DFT results

compound & space group & theory & result & experimental value \\
\hline
Y$_{2}$W$_{2}$O$_{9}$ & P2$_{1}$/c & r²SCAN & D$_{calc}$ 7.27 g/cm3; decomposition energy (negative if stable) 14 meV/atom; cohesive energy per atom 6.84 eV/atom & - \\
D0a NbPt$_{3}$ & - & r²SCAN & D$_{calc}$ 18.00 g/cm3; decomposition energy (negative if stable) -77 meV/atom; cohesive energy per atom 6.59 eV/atom; Fermi-level density of states 0.56 per eV per atom & - \\
Sb$_{8}$S$_{3}$ & R$\bar{3}$m & r2SCAN+rVV10 & D$_{calc}$ 5.80 g/cm3; decomposition energy (negative if stable) 59 meV/atom; cohesive energy per atom 2.96 eV/atom; Fermi-level density of states 0.05 per eV per atom & - \\
cubic La$_{2}$O$_{3}$ & - & r²SCAN & D$_{calc}$ 5.87 g/cm3; cohesive energy per atom 6.96 eV/atom & density = 5.898 g/cm³ (cubic); La2O3 (P-3m1): cohesive energy = 7.03 eV per atom (with the zero-point motion left in, extrapolated to 0 K, from enthalpies of formation and atomisation) \\
TcGaSi & P4/nmm & r²SCAN & D$_{calc}$ 8.03 g/cm3; decomposition energy (negative if stable) -73 meV/atom; cohesive energy per atom 5.09 eV/atom & - \\
La9Ni5O19 & Pmma & r²SCAN & D$_{calc}$ 7.08 g/cm3; decomposition energy (negative if stable) 2 meV/atom; cohesive energy per atom 6.31 eV/atom; Fermi-level density of states 0.10 per eV per atom & - \\
Ba$_{2}$Hf$_{3}$O$_{8}$ & C2/m & r²SCAN & D$_{calc}$ 7.31 g/cm3; decomposition energy (negative if stable) 105 meV/atom; cohesive energy per atom 7.13 eV/atom & - \\
Hf3GeO8 & I-42m & r²SCAN & D$_{calc}$ 9.43 g/cm3; decomposition energy (negative if stable) 12 meV/atom; cohesive energy per atom 7.11 eV/atom & - \\
ZrMoGe & Pnma & r2SCAN+rVV10 & D$_{calc}$ 8.30 g/cm3; decomposition energy (negative if stable) -30 meV/atom; cohesive energy per atom 6.02 eV/atom; Fermi-level density of states 0.40 per eV per atom & - \\
RuGa$_{15}$Ge$_{4}$Sb$_{8}$Te$_{4}$ & Cm & r2SCAN+rVV10 & D$_{calc}$ 5.60 g/cm3; decomposition energy (negative if stable) 107 meV/atom; cohesive energy per atom 3.30 eV/atom & - \\
CaSb$_{4}$Te$_{7}$ & P$\bar{3}$m1 & optB86b-vdW & D$_{calc}$ 6.02 g/cm3; decomposition energy (negative if stable) 20 meV/atom & - \\
Lu$_{6}$Ge$_{4}$O$_{17}$ & P2/c & r²SCAN & D$_{calc}$ 7.31 g/cm3; decomposition energy (negative if stable) 14 meV/atom; cohesive energy per atom 6.34 eV/atom & - \\
Ba$_{8}$Ag$_{7}$InTe$_{8}$F$_{8}$ & I$\bar{4}$m2 & r2SCAN+rVV10 & D$_{calc}$ 6.47 g/cm3; decomposition energy (negative if stable) 45 meV/atom; cohesive energy per atom 4.33 eV/atom & - \\
K$_{3}$Ca$_{2}$RuO$_{6}$ & C2/m & r²SCAN & D$_{calc}$ 3.74 g/cm3; decomposition energy (negative if stable) -24 meV/atom; cohesive energy per atom 4.59 eV/atom & - \\
L21 Ni$_{2}$CuSn & - & r²SCAN & D$_{calc}$ 9.61 g/cm3; decomposition energy (negative if stable) 42 meV/atom; cohesive energy per atom 4.18 eV/atom; Fermi-level density of states 0.51 per eV per atom & - \\
Nb5Ge3 & I4/mcm & r²SCAN & D$_{calc}$ 8.43 g/cm3; decomposition energy (negative if stable) -39 meV/atom; cohesive energy per atom 6.01 eV/atom; Fermi-level density of states 0.41 per eV per atom & density = 8.55 g/cm³ (W5Si3 type, X-ray density) \\